HfSn3O8 (space group P2/m) by GGA-PBE -> lattice constant a 4.846 Å, lattice constant b 3.233 Å, lattice constant c 9.688 Å
NaCl-type lithium hydride, magnesium dopant on a lithium site (Mg_Li), substituted fraction x = 1/27 by GGA-PBE -> lattice constant a 4.041 Å, mean distance from the doped site to its 6 nearest neighbours 1.977 Å, change in volume per atom 1.499 %
ordered SrSe₀.₇₅S₀.₂₅ (space group Pm3̄m, #221) by r2SCAN meta-GGA -> lattice constant a 6.223 Å
Ni-Sn compound Ni₃Sn₄ (space group C2/m, #12) by GGA-PBE -> lattice constant a 12.31 Å, lattice constant b 4.099 Å, lattice constant c 5.272 Å, density 8.415 g/cm³, mean distance to the nearest neighbour 2.612 Å, β of the conventional cell 105.1 ° [measured: a = 12.214, b = 4.06, c = 5.219 Å (diffraction, on the paper's own axes), density 8.65 g/cm³ (298 K)]
Au-Ag-In compound AuAg₉In₂ (space group P4/mmm, #123) by r2SCAN meta-GGA -> lattice constant a 4.192 Å, lattice constant c 12.31 Å
InAl2N3 (space group P63mc), C substituting for N (next to 1 Al and 3 In), 1 in 18 by GGA-PBEsol -> lattice constant a 3.236 Å, lattice constant c 16.04 Å, mean distance from the doped site to its 4 nearest neighbours 2.059 Å, change in volume per atom 0.473 %
orthorhombic nickel monosilicide (space group Pnma, #62), -0.5% biaxial strain in the (001) plane by GGA-PBEsol -> lattice constant a 5.113 Å, lattice constant b 3.299 Å, lattice constant c 5.576 Å [measured: NiSi (Pnma): a = 5.175, b = 3.332, c = 5.609 Å (diffraction, on the paper's own axes)]
Sc-Hf compound ScHf₃ (space group P6₃/mmc, #194), zirconium dopant on a scandium site (Zr_Sc), substituted fraction x = 1/6 by GGA-PBE -> lattice constant a 6.436 Å, lattice constant c 5.054 Å, mean distance from the doped site to its 12 nearest neighbours 3.175 Å, change in volume per atom 0.030 %
Si2CO6 (space group C2), N substituting for O (site 1 of 3), 16.7% N by DFT-LDA -> lattice constant a 7.594 Å, lattice constant b 4.895 Å, lattice constant c 4.979 Å, mean distance from the doped site to its nearest neighbour 1.394 Å, change in volume per atom 2.215 %
Ti-Mo-Co-Al compound TiMoCoAl₅ (space group P4/mmm, #123) by GGA-PBE -> lattice constant a 3.744 Å, lattice constant c 8.393 Å
rutile-type silica, fluorine dopant on an oxygen site (F_O), substituted fraction x = 1/16 by GGA-PBEsol -> lattice constant a 4.251 Å, lattice constant c 2.713 Å, mean distance from the doped site to its 3 nearest neighbours 1.967 Å, change in volume per atom 4.523 %
In₂AlAs₂Sb (space group P3m1, #156) by r2SCAN meta-GGA -> lattice constant a 4.319 Å, lattice constant c 10.67 Å, density 5.089 g/cm³, mean distance to the nearest neighbour 2.623 Å, shortest distance between two atoms 2.586 Å
lithium iron arsenide (LiFeAs) (space group P4/nmm, #129), gallium dopant on a lithium site (Ga_Li), 12.5% Ga doping by GGA-PBEsol -> lattice constant a 3.771 Å, lattice constant c 5.911 Å, mean distance from the doped site to its 9 nearest neighbours 2.663 Å, change in volume per atom -0.437 %
SnSi5 (space group P3m1) by GGA-PBE -> lattice constant a 4.005 Å, lattice constant c 9.834 Å
Cd5S2SeTe2 (space group Cm) by r2SCAN meta-GGA -> lattice constant a 7.590 Å, lattice constant b 4.382 Å, lattice constant c 18.11 Å
W₂MoS₆ (tungsten molybdenum sulfide) (space group Cm, #8) by PBE+D3(BJ) -> lattice constant a 16.40 Å, lattice constant b 3.156 Å, lattice constant c 6.288 Å, density 6.994 g/cm³, mean distance to the nearest neighbour 2.403 Å, β of the conventional cell 106.8 °
boron subarsenide (B₆As), selenium dopant on an arsenic site (Se_As), substituted fraction x = 1/4 by GGA-PBEsol -> lattice constant a 6.122 Å, lattice constant c 11.96 Å, mean distance from the doped site to its 3 nearest neighbours 1.997 Å, change in volume per atom 0.548 %
B₂AlP₂As (space group P3m1, #156) by GGA-PBE -> lattice constant a 3.484 Å, lattice constant c 8.768 Å, density 3.341 g/cm³, mean distance to the nearest neighbour 2.044 Å, shortest distance between two atoms 1.959 Å
TiTaMo4 (space group Amm2) by GGA-PBE -> lattice constant a 4.489 Å, lattice constant b 3.188 Å, lattice constant c 13.55 Å
Bi2O2S (space group I4/mmm), Cl substituting for O, 1 in 10 by GGA-PBEsol -> lattice constant a 3.925 Å, lattice constant c 12.03 Å, mean distance from the doped site to its 4 nearest neighbours 2.737 Å, change in volume per atom 6.729 %
InGaN2 (space group P3m1) by DFT-LDA -> lattice constant a 3.320 Å, lattice constant c 5.451 Å, density 6.784 g/cm³, mean distance to the nearest neighbour 1.976 Å, mean distance from Ga to its 4 nearest neighbours 1.980 Å
Co-Pd-Ni compound CoPdNi (space group P3m1, #156) by GGA-PBEsol -> lattice constant a 2.592 Å, lattice constant c 6.199 Å
chalcopyrite AgGaS2 (space group I-42d), Mg substituting for Ag, 1 in 8 by DFT-LDA -> lattice constant a 5.590 Å, lattice constant c 10.64 Å, mean distance from the doped site to its 4 nearest neighbours 2.447 Å, change in volume per atom 1.280 %
ordered Cs₀.₅Rb₀.₅ (space group Pm3̄m, #221) by GGA-PBE -> lattice constant a 5.898 Å, density 1.767 g/cm³, mean distance to the nearest neighbour 5.108 Å, shortest distance between two atoms 5.108 Å